Computed values

formula & symmetry & case & functional & remark & result & measured \\
\hline
rhombohedral CaGa$_{4}$P$_{4}$S & R3m, rhombohedral & - & r²SCAN+D3(BJ)-ATM & - & average high-frequency dielectric constant 8.280; static refractive index n(0) averaged over directions 2.877 & - \\
RbAlCl$_6$ & P1, triclinic & - & r²SCAN+D3(BJ)-ATM & - & average high-frequency dielectric constant 2.372; static refractive index n(0) averaged over directions 1.540 & - \\
rhombohedral TeZn & R3m, rhombohedral & - & DFT (PBEsol) & doubtful & average high-frequency dielectric constant 8.826; static refractive index n(0) averaged over directions 2.971 & TeZn (F-43m): electronic permittivity 7.28, refractive index 2.98 (visible) \\
HfSiO4 & I41/amd & - & r2SCAN meta-GGA & - & average high-frequency dielectric constant 3.707; static refractive index n(0) averaged over directions 1.925; refractive index difference n$_{e}$ − n$_{o}$ 0.053 & HfSiO4 (phase not stated): electronic permittivity 3.8 \\
monoclinic ordered Cs$_{0.5}$Rb$_{0.5}$KAuBi & Pm, monoclinic & - & r²SCAN+D3(BJ)-ATM & doubtful & average high-frequency dielectric constant 7.556; static refractive index n(0) averaged over directions 2.749 & - \\
CsI2 & C2/m & +2% biaxial strain in the (100) plane & DFT (PBEsol) & - & average high-frequency dielectric constant 4.421; static refractive index n(0) averaged over directions 2.103 & - \\
rhombohedral ordered Zn$_{0.5}$Hg$_{0.5}$GeO$_{3}$ & R3, rhombohedral & - & DFT (PBEsol) & doubtful & average high-frequency dielectric constant 5.748; static refractive index n(0) averaged over directions 2.397 & - \\
orthorhombic Be$_{2}$SnTe$_{5}$Zn$_{2}$ & Imm2, orthorhombic & - & DFT (PBEsol) & doubtful & average high-frequency dielectric constant 11.24; static refractive index n(0) averaged over directions 3.352 & - \\
Cs3RbN6Br2 & P4 & - & AM05 & - & average high-frequency dielectric constant 2.779; static refractive index n(0) averaged over directions 1.667; refractive index difference n$_{e}$ − n$_{o}$ -0.106 & - \\
monoclinic AsScSe$_{3}$ & P2$_{1}$/m, monoclinic & - & N12 & doubtful & average high-frequency dielectric constant 15.32; static refractive index n(0) averaged over directions 3.914 & - \\
rhombohedral Ba$_{2}$FN & R-3m, rhombohedral & +2.4% biaxial strain in the (0001) plane, other dimensions held & DFT (PBEsol) & doubtful & average high-frequency dielectric constant 5.285; static refractive index n(0) averaged over directions 2.299 & - \\
Rb2Li2CaZnSe4 & C222 & +2.25% shear strain between [010] and [001] & GAM & - & average high-frequency dielectric constant 4.254; static refractive index n(0) averaged over directions 2.062 & - \\
tetragonal ordered Cs$_{0.5}$Na$_{0.5}$MgSb$_{0.25}$As$_{0.75}$ & I4mm, tetragonal & -3.6% biaxial strain in the (001) plane & DFT (PBEsol) & doubtful & average high-frequency dielectric constant 7.568; static refractive index n(0) averaged over directions 2.751 & - \\
Cs2Ca2SbAs & P4mm & - & r2SCAN meta-GGA & - & average high-frequency dielectric constant 5.515; static refractive index n(0) averaged over directions 2.348 & - \\
orthorhombic ordered Mg$_{0.5}$Zn$_{0.5}$Te & Pmn2$_{1}$, orthorhombic & - & DFT (PBEsol) & - & average high-frequency dielectric constant 7.090; static refractive index n(0) averaged over directions 2.663 & - \\
monoclinic BiLaLi$_{2}$Te$_{4}$ & P2/m, monoclinic & - & r2SCAN meta-GGA & - & average high-frequency dielectric constant 10.07; static refractive index n(0) averaged over directions 3.173 & - \\
HgMg3Te4 & Amm2 & - & DFT (PBEsol) & doubtful & average high-frequency dielectric constant 7.348; static refractive index n(0) averaged over directions 2.711 & - \\
orthorhombic ordered KIn$_{0.5}$Ga$_{0.5}$H$_{2}$ & Amm2, orthorhombic & - & DFT (PBEsol) & doubtful & average high-frequency dielectric constant 6.114; static refractive index n(0) averaged over directions 2.473 & - \\
monoclinic ordered Ba$_{0.2}$Ca$_{0.8}$O & C2/m, monoclinic & - & r²SCAN+D3(BJ) & - & average high-frequency dielectric constant 3.650; static refractive index n(0) averaged over directions 1.911 & - \\
hexagonal BaPRb & P6$_{3}$/mmc, hexagonal & - & DFT (PBEsol) & doubtful & average high-frequency dielectric constant 8.599; static refractive index n(0) averaged over directions 2.932 & - \\
trigonal Mg$_{3}$PbSeTe$_{3}$ & P3m1, trigonal & - & DFT (PBEsol) & - & average high-frequency dielectric constant 6.696; static refractive index n(0) averaged over directions 2.588 & - \\
monoclinic ordered BaLaAgSe$_{0.5}$S$_{2.5}$ & Cm, monoclinic & - & r²SCAN+D4 & - & average high-frequency dielectric constant 6.001; static refractive index n(0) averaged over directions 2.450 & - \\
orthorhombic AsBGa$_{3}$P$_{3}$ & Amm2, orthorhombic & on the lattice of Ga3BP3Sb & r2SCAN meta-GGA & doubtful & average high-frequency dielectric constant 10.60; static refractive index n(0) averaged over directions 3.256 & - \\
monoclinic ordered Al$_{0.5}$In$_{0.5}$P$_{0.5}$Sb$_{0.5}$ & Cm, monoclinic & - & DFT (PBEsol) & doubtful & average high-frequency dielectric constant 12.54; static refractive index n(0) averaged over directions 3.541 & - \\
rhombohedral AlAsSZn & R3m, rhombohedral & - & DFT (PBEsol) & doubtful & average high-frequency dielectric constant 7.747; static refractive index n(0) averaged over directions 2.783 & - \\
triclinic ordered Si$_{0.5}$Ge$_{0.5}$Se$_{2}$O$_{6}$ & P-1, triclinic & - & r²SCAN+D3(BJ) & - & average high-frequency dielectric constant 3.340; static refractive index n(0) averaged over directions 1.828 & - \\
rock-salt CaO & - & at 12 GPa & DFT-LDA & - & average high-frequency dielectric constant 3.949; static refractive index n(0) averaged over directions 1.987; refractive index difference n$_{e}$ − n$_{o}$ 0.000 & CaO (Fm-3m) at ambient pressure: electronic permittivity 3.28 (square of refractive index); CaO (lime, cubic, Fm-3m) at ambient pressure: refractive index 1.84 (at 589 nm) \\
GaAl3PAs3 & Pmm2 & - & DFT (PBEsol) & - & average high-frequency dielectric constant 9.959; static refractive index n(0) averaged over directions 3.156 & - \\
orthorhombic Cl$_{2}$Cu$_{2}$I$_{2}$Zn & Cmm2, orthorhombic & - & DFT-LDA & - & average high-frequency dielectric constant 5.216; static refractive index n(0) averaged over directions 2.284 & - \\
triclinic Cu$_{2}$S$_{3}$SeSiSr & P1, triclinic & +1.6% biaxial strain in the (001) plane & DFT (PBEsol) & - & average high-frequency dielectric constant 7.012; static refractive index n(0) averaged over directions 2.648 & - \\
Y2Ag2TeSe3 & Cm & - & r2SCAN meta-GGA & doubtful & average high-frequency dielectric constant 8.396; static refractive index n(0) averaged over directions 2.898 & - \\
tetragonal BeCd$_{4}$Se$_{5}$ & I-4, tetragonal & at 2 GPa & DFT (PBEsol) & doubtful & average high-frequency dielectric constant 7.462; static refractive index n(0) averaged over directions 2.732 & - \\